Computed values

## Mn₃Ge (#221), Au incorporated on the Ge sublattice, 1 out of 8
GGA-PBEsol results
density of states within about 0.4 eV of the Fermi level: 1.213 states/eV per atom
spin polarisation near the Fermi level: 40.59 %
net spin moment of the cell: 37.96 μB
largest spin moment on one atom: 1.678 μB

## Fe₃Si (#225), Ti incorporated on the Si sublattice, 1 out of 8
r²SCAN results
remark: doubtful
lattice constant a: 5.656 Å
mean distance from the doped site to its 8 nearest neighbours: 2.481 Å
change in volume per atom: 1.847 %

## α-PbO2-type GeO₂ (#60)
rigid-ion Morse (force field) results
volume: 9.3 Å³/atom
expt.: GeO2 (P42/mnm): volume = 9.22 Å³/atom (diffraction)

## IrRhAl4 (C2/m), (010) surface, 3.6 Å film
HSE results
remark: doubtful: it includes the strain energy of another functional's geometry
surface energy: 1.92 J/m2